DFT (r2SCAN) predicts that AlPO4 (space group I-4) has an electronic permittivity by r2SCAN of 2.09. Measurements on AlPO4 (P3221) find an electronic permittivity of 2.35 (along c, optical value quoted from Weber's handbook).
DFT (r2SCAN) gives γ-Ca₂SiO₄ an electronic permittivity by r2SCAN of 2.82.